First-principles data

| Compound | Space group | Case | Method | Remark | Maximum zone-center phonon frequency (no LO-TO splitting) [cm-1] | lab value |
|---|---|---|---|---|---|---|
| Se2Cl | C2/m | - | DFT (LDA) | without LO-TO splitting | 275 | - |
| Ni2AuSn | Fm-3m, No. 225 | - | DFT (r2SCAN) | without LO-TO splitting | 196 | - |
| MgCaO2 | R-3m, No. 166 | - | DFT-PBEsol | without LO-TO splitting | 510 | - |
| Cu2In | Cmcm | - | HISS | without LO-TO splitting | 204 | - |
| chalcostibite CuSbS2 | Pnma, No. 62 | +1.5% uniaxial deformation along [100] | DFT-PBEsol | without LO-TO splitting | 340 | CuSbS2 (chalcostibite, Pnma): highest zone-centre phonon 335 cm⁻¹ (film, Raman) |
| SnO2 | Pbca, No. 61 | biaxially strained by +1.5% in the (001) plane, cell otherwise fixed | rigid-ion Morse (force field) | doubtful: this method may have relaxed the cell to another structure than the given one; without LO-TO splitting | 797 | unstrained SnO2 (rutile, P42/mnm): highest zone-centre phonon 779.2 cm⁻¹ (powder, Raman) |
| LiInS2 | P-3m1, No. 164 | - | SevenNet-0 (machine-learned potential) | without LO-TO splitting | 266 | LiInS2 (Pna21): highest zone-centre phonon 400.4 cm⁻¹ (single crystal, polarized infrared reflectivity fit) |
| Ba4GeP | P4/mmm | +5.4% shear strain between [110] and [001] | HISS | without LO-TO splitting | 194 | - |
| SiC | P42/mnm | - | DFT-PBEsol | without LO-TO splitting | 901 | SiC (3-layer polytype, F-43m): highest zone-centre phonon 795 cm⁻¹ (Raman) |
| Sn2HfSiO6 | R3, No. 146 | (0001) biaxial strain, ε = -3% | rVV10 | without LO-TO splitting | 703 | - |
| Ba2GaNbO6 | Fm-3m, No. 225 | - | DFT (r2SCAN) | without LO-TO splitting | 769 | - |
| RuB2 | Pmmn | +2.25% shear strain between [001] and [100] | HISS | without LO-TO splitting | 878 | - |